Calculated properties

YCo$_{2}$NiGa$_{4}$ [R$\bar{3}$m, rhombohedral], -1.5% uniaxial strain along [0001] by HISS -> calculated band gap 0.00 eV
PdS$_{6}$Br$_{2}$ [P$\bar{1}$, triclinic], -0.5% uniaxial strain along [001] by SCAN -> calculated band gap 1.28 eV
cesium hexachlorocerate(IV) [Fm-3m] by HSE06 hybrid DFT -> calculated band gap 3.53 eV
Mo$_{2}$CoAl$_{3}$ [R$\bar{3}$m, rhombohedral] by GGA-PBEsol -> calculated band gap 0.00 eV
CoNi$_{2}$Al$_{8}$ [P$\bar{1}$, triclinic] by r2SCAN meta-GGA -> calculated band gap 0.00 eV
Rb$_{6}$H$_{4}$ClF [C2/m, monoclinic], on the lattice of K6H4ClF by evGW0@r2SCAN -> calculated band gap 6.29 eV
Hf$_{2}$TaPtS$_{8}$ [P3m1, trigonal] by r2SCAN+rVV10 -> calculated band gap 0.00 eV
chalcopyrite MgSiP2 [I-42d], -1.5% uniaxial strain along [110] by HSE06 hybrid DFT -> calculated band gap 2.07 eV [expt.: unstrained MgSiP2 (chalcopyrite, I-42d): band gap = 2.34 eV (UV-vis-NIR transmittance)]